Computed values

* MoO2 (Pbcn), at 5 GPa: DFT-LDA density of states within about 0.4 eV of the Fermi level 0.387 states/eV per atom
* TiWSn₄ (#43), +1.5% equibiaxial strain in (001): DFT (PBEsol) lattice constant a 5.626 Å, lattice constant b 9.699 Å, lattice constant c 18.66 Å, density 9.216 g/cm³, mean distance to the nearest neighbour 2.830 Å, shortest distance from W to its first shell of neighbours 2.804 Å
* half-Heusler NiMnSb: DFT (PBEsol) lowest optical phonon at the zone centre (negative if imaginary) 185.7 cm⁻¹
* tin(IV) oxide (#12): PET-OMat-S (machine-learned potential) volume 14.6 Å³/atom; vs measured: SnO2 (P42/mnm): volume = 11.91 Å³/atom (diffraction)
* ordered Ga₀.₅Al₀.₅P₀.₅Sb₀.₅ (#24): SevenNet-0+D3(BJ) (machine-learned potential) lowest optical phonon at the zone centre (negative if imaginary) 82.43 cm⁻¹
* Ni₂PI (#166): DFT (PBE) calculated band gap 0.00 eV
* BaSrReSnO₆ (#156): MACE-MPA-0 (machine-learned potential) volume 20.1 Å³/atom
* MgCNi3 (Pm-3m): DFT (PBE) volume 11.1 Å³/atom
* NaNiS2 (C2/c): LAK density of states within about 0.2 eV of the Fermi level 0.546 states/eV per atom
* bismuth arsenide (#160): r2SCAN meta-GGA lowest optical phonon at the zone centre (negative if imaginary) 118.8 cm⁻¹
* Ti2S (P-3m1): MS2 (remark: doubtful: it includes the strain energy of another functional's geometry) energy of formation -0.98 eV/atom
* MoSSe (#187): HSE06 hybrid DFT calculated band gap 1.04 eV; vs measured: MoSSe (Janus 1H monolayer, P3m1): optical gap = 1.75 eV (monolayer, 77 K, photoluminescence)